Computed values

trigonal NbWMoC3 (P3m1, No. 156); LDA; D(E) averaged from about 0.4 eV below to about 0.4 eV above EF: 0.381 states/eV per atom
Ni, spins ferromagnetic; PBE; D(E) averaged from about 0.4 eV below to about 0.4 eV above EF: 1.523 states/eV per atom; spin polarization P close to the Fermi level: -69.88 %; maximum spin magnetic moment on a single atom: 0.718 μB [experiment: Ni (Fm-3m): ordered moment = 0.6 μB (for Ni, reduced to saturation at 0 K)]
orthorhombic Fe2In (Cmmm, No. 65); revPBE (remark: not the ground state); D(E) averaged from about 0.4 eV below to about 0.4 eV above EF: 0.805 states/eV per atom; maximum spin magnetic moment on a single atom: 2.213 μB
AgS (I41/acd); PBEsol (remark: doubtful); D(E) averaged from about 0.4 eV below to about 0.4 eV above EF: 0.406 states/eV per atom
hexagonal Mg5Co9P7 (P-6, No. 174), +2% uniaxial strain along [0001]; PBE; D(E) averaged from about 0.4 eV below to about 0.4 eV above EF: 0.686 states/eV per atom; strain energy per atom: 2.465 meV per atom; uniaxial normal stress (compression negative): 2.827 GPa
monoclinic Ti2HfCN2 (C2/c, No. 15); BLYP; D(E) averaged from about 0.4 eV below to about 0.4 eV above EF: 0.339 states/eV per atom
Mo12Pt2AgAl (P2/m); PBE; D(E) averaged from about 0.4 eV below to about 0.4 eV above EF: 0.840 states/eV per atom
tetragonal Na2FeCdAs2 (P-4m2, No. 115), no spin; r2SCAN; D(E) averaged from about 0.4 eV below to about 0.4 eV above EF: 0.983 states/eV per atom
trigonal TiVS4 (P-3m1, No. 164), on the lattice of HfVS4; PBE+D3(BJ); D(E) averaged from about 0.4 eV below to about 0.4 eV above EF: 0.471 states/eV per atom; spin polarization P close to the Fermi level: 57.95 %; maximum spin magnetic moment on a single atom: 1.103 μB
tetragonal PdSe (P42/m, No. 84); SCAN (remark: doubtful); D(E) averaged from about 0.4 eV below to about 0.4 eV above EF: 0.154 states/eV per atom
SnFe3Ge2 (P-6m2), spins ferromagnetic; PBEsol; D(E) averaged from about 0.4 eV below to about 0.4 eV above EF: 0.811 states/eV per atom; spin polarization P close to the Fermi level: -46.55 %; maximum spin magnetic moment on a single atom: 1.478 μB
tetragonal Co4Hf4Si7 (I4/mmm, No. 139), +2% uniaxial strain along [001]; PBEsol; D(E) averaged from about 0.4 eV below to about 0.4 eV above EF: 0.471 states/eV per atom; strain energy per atom: 5.615 meV per atom; uniaxial normal stress (compression negative): 6.545 GPa
monoclinic TiMo3Se4Te4 (Pm, No. 6), +1.2% biaxial strain in the (001) plane; rev-vdW-DF2; D(E) averaged from about 0.4 eV below to about 0.4 eV above EF: 0.510 states/eV per atom; strain energy per atom: 2.755 meV per atom; average in-plane stress (tensile positive): 1.657 GPa
Ta9Co2S6 (P-62m), -1.5% biaxial strain in the (0001) plane; PBE; D(E) averaged from about 0.4 eV below to about 0.4 eV above EF: 0.534 states/eV per atom; strain energy per atom: 5.119 meV per atom; average in-plane stress (tensile positive): -3.037 GPa
β-Fe2PO5 (I41/amd, No. 141); LAK; D(E) averaged from about 0.4 eV below to about 0.4 eV above EF: 0.129 states/eV per atom; maximum spin magnetic moment on a single atom: 3.935 μB [experiment: Fe2PO5 (Pnma): ordered moment = 4.22 μB (for Fe, the larger of two iron sites, at 12.1 K)]
La2Pd4Ga3Al3 (P6/mmm); r2SCAN; D(E) averaged from about 0.4 eV below to about 0.4 eV above EF: 0.408 states/eV per atom